First-principles data

Compound  Space group  System  Functional  Remark  Result  experiment
MoSSe  -  2D slab  PBEsol  doubtful  conduction band minimum below the vacuum level 4.3 eV  -
ordered WS1.5Se0.5  -  2D slab  PET-OMat-S (machine-learned potential)  -  formation energy -0.8 eV atom⁻¹  -
trigonal GaAl2N3  P3m1, no. 156  -  SevenNet-0 (machine-learned potential)  -  average volume per atom 11 Å³/atom  -
monoclinic InGa2Al3P6  Pm, no. 6  -  PET-OMat-S+D3(BJ) (machine-learned potential)  -  G_VRH 44.51 GPa; Hill Young's modulus E_H 112.9 GPa  -
tetragonal BaAl2SnO6  P4/mmm, no. 123  -  MACE-MPA-0 (machine-learned potential)  -  G_VRH 36.83 GPa; Hill Young's modulus E_H 102.8 GPa; C11 193.6 GPa; C12 177.7 GPa; C13 112.8 GPa; C33 280.1 GPa  -
hexagonal boron nitride (BN)  P-6m2, no. 187  (0001)-plane biaxial strain: +3%  GFN1-xTB (tight binding)  -  minimum optical phonon frequency ω_min at the Γ point (imaginary modes negative) 12.66 1/cm  -
MnCl2  C2/m  +2% uniaxial strain along [100]  LDA  -  maximum local spin moment 4.263 Bohr magnetons  -
GeSi7  P-4m2  -3% biaxial strain in the (001) plane  Tersoff (force field)  -  minimum optical phonon frequency ω_min at the Γ point (imaginary modes negative) 135.7 1/cm  -
orthorhombic ordered Si0.5Sn0.5O2  Cmmm, no. 65  -  HSE03  -  calculated electronic band gap 3.7 eV  -
MgBi2Se4  -  sheet  WC  -  ionization potential (IP) 5.2 eV  -
trigonal ordered Cd0.75Zn0.25Se  P3m1, no. 156  +4.5% strain along [11-20], no Poisson relaxation  HSE06  -  calculated electronic band gap 1.6 eV  -
Hf2VS6  -  2D slab  PBEsol  doubtful  electronic density of states near the Fermi level (within about 0.2 eV) 0.462 states/eV per atom; maximum local spin moment 0.923 Bohr magnetons  -
tetragonal Al2Cu  I4/mmm, no. 139  -  PET-MAD-S 1.6 (machine-learned potential)  -  average volume per atom 14 Å³/atom  Al2Cu (I4/mcm): volume 14.96 Å³/atom (diffraction)
rhombohedral ordered CdSe0.5Te0.5  R-3m, no. 166  (0001)-plane biaxial strain: +2.4%  rSCAN  -  electronic density of states near the Fermi level (within about 0.2 eV) 0.245 states/eV per atom; ⟨v_F⟩ 3.903 10⁵ m/s  -
trigonal Ga2PI  P3m1, no. 156  -  rVV10  -  formation energy -0.3 eV atom⁻¹  -
cubic hafnium oxide  -  -  SevenNet-0+D3(BJ) (machine-learned potential)  -  E − E_anatase 18.77 meV atom⁻¹  -
Hg4Se3Te  P3m1  -  r2SCAN  -  average volume per atom 31 Å³/atom  -
Na5Cl3I2  C2/m  +1% biaxial strain in the (001) plane  HSE06@PBE  -  calculated electronic band gap 4.4 eV  -
Ta2O5  Pmm2  +1.6% uniaxial strain along [010], other dimensions held  PBE  -  strain energy E_s 2.258 meV atom⁻¹; axial stress under uniaxial loading (tensile positive) 3.836 GPa  -
cubic CsCdCl3  Pm-3m  +3% biaxial strain in the (001) plane, other dimensions held  BLYP  -  strain energy E_s 9.693 meV atom⁻¹; mean in-plane normal stress in the tension-positive convention 1.467 GPa  -
rhombohedral CuGaAl  R-3m, no. 166  -  PBEsol  -  average volume per atom 16 Å³/atom  -
MnP-type chromium phosphide  -  -  PBEsol  -  mass density 5.874 g/cc; mean NN distance 2.284 Å; lattice constant a 5.280 Å; unit cell dimension b 3.017 Å; c-axis lattice parameter 5.889 Å; average nearest-neighbor distance at the 6-coordinate Cr site 2.334 Å  density 5.49 g/cm³ (X-ray), a = 5.366, b = 3.13, c = 5.94 Å (diffraction, on the paper's own axes)
A7 antimony  -  uniaxially strained by +1% along [11-20]  PET-MAD-S 1.6 (machine-learned potential)  without LO-TO splitting  highest-frequency Γ mode without LO–TO splitting 159 1/cm  unstrained Sb (rhombohedral beta-phase (grey arsenic type), R-3m): highest zone-centre phonon 149.2 cm⁻¹ (Raman spectroscopy)
monoclinic AuAg3Sn4  C2/m, no. 12  with the lattice vectors of AuCu3Sn4  PBEsol  -  mean NN distance 2.635 Å; average nearest-neighbor distance at the 8-coordinate Ag site 2.688 Å  -
rutile iridium oxide  -  (110) in-plane biaxial strain of +2%, no out-of-plane cell relaxation  PBEsol  -  electronic density of states near the Fermi level (within about 0.2 eV) 0.514 states/eV per atom; strain energy E_s 19.83 meV atom⁻¹; mean in-plane normal stress in the tension-positive convention 14.63 GPa  -
TiMoSeTe3  -  sheet  LDA  -  formation energy -0.5 eV atom⁻¹  -
monoclinic Ni2TeCS2  P21, no. 4  (001)-plane biaxial strain: +1%  PBE  -  average volume per atom 16 Å³/atom  -
monoclinic Tl3AsSe2S  Cm, no. 8  -  PBEsol  -  minimum distance from As to its nearest neighbors 2.252 Å; maximum first-shell As–neighbour separation r_max 2.429 Å  -
Pd2InSb  Pmn21  -  PBEsol  -  average volume per atom 19 Å³/atom  -
tungsten diselenide (WSe2)  -  2D slab, with the lattice vectors of TiSe2  revPBE  -  calculated electronic band gap 0.0 eV  -
Pb6S3SeTe2  C2/m  -  LDA  doubtful: the gap is so narrow that the bands may be inverted  harmonic mean of the directional hole effective masses 0.092 m0  -
trigonal Na3ClI2  P-3m1, no. 164  (0001)-plane biaxial strain: -1.5%  PBE  -  strain energy E_s 1.691 meV atom⁻¹; mean in-plane normal stress in the tension-positive convention -0.495 GPa  -